KNbO3 in R-3 by HSE06 → atomic volume 18.1 Å3/atom [measured: KNbO3 (P4mm): volume = 12.98 Å³/atom (diffraction)]
orthorhombic silver thioarsenate in Pmn21 by r²SCAN+rVV10 → atomic volume 21.8 Å3/atom [measured: volume = 22.33 Å³/atom (diffraction)]
cubic cadmium pyroniobate in Fd-3m by r²SCAN → atomic volume 12.7 Å3/atom [measured: volume = 12.67 Å³/atom (diffraction)]
hexagonal InNbS2 in P-6m2 by r²SCAN+rVV10 → atomic volume 20.4 Å3/atom
tetragonal KCrSe in P4/nmm by r²SCAN → atomic volume 24.7 Å3/atom
tetragonal Rb2UTiO6 in P4/nmm by r²SCAN → atomic volume 14.5 Å3/atom
B1 zirconium carbide by r²SCAN → atomic volume 13.1 Å3/atom [measured: volume = 12.98 Å³/atom (298 K, diffraction)]
monoclinic Li2CuTaO4 in P21/c by r²SCAN → atomic volume 10.5 Å3/atom
orthorhombic Ti6NiSbH in Pmm2 by r²SCAN → atomic volume 14.7 Å3/atom
alpha-MnTe in P63/mmc by r²SCAN+rVV10 → atomic volume 24.0 Å3/atom [measured: volume = 25.70 Å³/atom (300 K, diffraction)]
tetragonal lanthanum gallate in I4/mcm by r²SCAN → atomic volume 11.8 Å3/atom [measured: LaGaO3 (Pnma): volume = 11.78 Å³/atom (diffraction)]
SrAcPt2P2 in P21 by r²SCAN → atomic volume 22.4 Å3/atom
trigonal Ta3TeSe5 in P3m1 by r²SCAN+rVV10 → atomic volume 22.9 Å3/atom
monoclinic Mg3NbON3 in Cm by r²SCAN+rVV10 → atomic volume 10.2 Å3/atom
trigonal zirconium diselenide in P-3m1 by HSE06+D3 → atomic volume 23.8 Å3/atom
orthorhombic NaNbO2F2 in Cmc21, no spin by r²SCAN+rVV10 → atomic volume 13.5 Å3/atom